## WGeSi in Cmcm, (001) surface, 11.6 Å film
r2SCAN meta-GGA results
remark: doubtful
density of states within about 0.2 eV of the Fermi level: 0.509 states/eV per atom

## SnPt3S2Se6 in P3m1, neutral S vacancy (next to 3 Sn), 36-atom cell
optB88-vdW results
density of states within about 0.4 eV of the Fermi level: 0.137 states/eV per atom

## NbW3S4Se4 in Cm, #8
r2SCAN+D3(BJ) results
density of states within about 0.4 eV of the Fermi level: 0.322 states/eV per atom

## Ca2TiRuO6 in P4/mmm, #123
r2SCAN+rVV10 results
remark: doubtful: it includes the strain energy of another functional's geometry
formation energy: -2.76 eV/atom

## CuO in P4_2/mmc, #131, (101) facet, film thickness 10.2 Å
revPBE+D3(BJ) results
work function: 5.38 eV
experiment: CuO (C2/c): work function = 5.34 eV (photoemission)

## Sc4AlGaN6 in C2/m, #12
r2SCAN0 results
calculated smallest direct gap: 3.727 eV

## PtGa in P213, (110) surface, 10.4 Å film
GGA-PBE results
work function: 4.73 eV

## Co2HfSi2 in I4/mmm, #139, (100) facet, film thickness 3.7 Å
GGA-PBE results
density of states within about 0.2 eV of the Fermi level: 0.895 states/eV per atom

## Mg2Ge3O8, film with its surfaces parallel to the (100) planes, ≈10-Å-thick layer, indices in the ordered crystal's lattice basis
PBE+D3(BJ) results
calculated smallest direct gap: 3.436 eV

## Ga3P2As in P1, #1, neutral vacant P site (Va_P) (site 1 of 4), 24-atom cell, chemical potentials of the pure elements
PBE+D3(BJ) results
remark: doubtful: it includes the strain energy of another functional's geometry
formation energy: 2.69 eV

## Sn2GeSi3N8 in Pm, #6
GGA-PBEsol results
formation energy: -0.41 eV/atom

## monoclinic ZrO2 in P21/c, (001) surface, 7.8 Å film
GGA-PBE results
calculated band gap: 3.91 eV
experiment: bulk ZrO2 (P21/c): band gap = 5.5 eV